Calculated properties

As measured, Cu (Fm-3m) has a C44 of 75.4 GPa (fcc), a Poisson's ratio of 0.34 (fcc, 293 K), a longitudinal speed of sound of 5 km/s (298 K), a transverse speed of sound of 2.26 km/s (293 K, isotropic solid) and a Debye temperature of 315 K (fcc). With DFT (PBE), we obtain for Cu an elastic constant C44 of 78.29 GPa, a Poisson's ratio (Hill average) of 0.338, a longitudinal speed of sound in a polycrystal of 4.846 km/s, a transverse speed of sound in a polycrystal of 2.395 km/s and an elastic Debye temperature of 349.9 K.

Calculations on PtSe (#225) with DFT (PBE) yield an elastic constant C44 of 12.64 GPa and a Poisson's ratio (Hill average) of 0.384.

With PET-OMat-S (machine-learned potential), we obtain for WGeSi (#107) an elastic constant C44 of 142.5 GPa, a Poisson's ratio (Hill average) of 0.205, a longitudinal speed of sound in a polycrystal of 5.864 km/s, a transverse speed of sound in a polycrystal of 3.571 km/s and an elastic Debye temperature of 481.2 K.

Calculations on NaGaTe2 (#140) with DFT (PBEsol) yield an elastic constant C44 of 11.33 GPa and a Poisson's ratio (Hill average) of 0.322.

Calculations on pyrochlore Lu2Zr2O7 (Fd-3m) with DFT (PBEsol) yield an elastic constant C44 of 83.07 GPa.

With DFT (PBE), we obtain for Ge3P4 (#176) an elastic constant C44 of 15.52 GPa, a Poisson's ratio (Hill average) of 0.337, a longitudinal speed of sound in a polycrystal of 4.652 km/s, a transverse speed of sound in a polycrystal of 2.305 km/s and an elastic Debye temperature of 266.4 K.

Calculations on Sn2CGe (#115) with MACE-MPA-0 (machine-learned potential) yield an elastic constant C44 of 34.03 GPa, a Poisson's ratio (Hill average) of 0.346, a Vickers hardness (empirical estimate) of 4.029 GPa, a longitudinal speed of sound in a polycrystal of 4.340 km/s, a transverse speed of sound in a polycrystal of 2.107 km/s and an elastic Debye temperature of 250.6 K.

When GeO2 (P42/mnm) is measured, the C44 is 161.5 GPa (single crystal, ultrasonics), the Poisson's ratio is 0.26 (tetragonal), the longitudinal speed of sound is 8.56 km/s (rutile, 293 K, Hill average of single-crystal elastic constants, ultrasonic pulse), the transverse speed of sound is 4.902 km/s (rutile, 293 K, Hill average of single-crystal elastic constants, ultrasonic pulse) and the Debye temperature is 773.3 K (rutile, 293 K, from elastic constants, Hill average of single-crystal elastic constants, ultrasonic pulse). Calculations on argutite (GeO2) with PET-OMAD-S+D3(BJ) (machine-learned potential) yield an elastic constant C44 of 150.7 GPa, a Poisson's ratio (Hill average) of 0.271, a longitudinal speed of sound in a polycrystal of 8.067 km/s, a transverse speed of sound in a polycrystal of 4.522 km/s and an elastic Debye temperature of 712.6 K.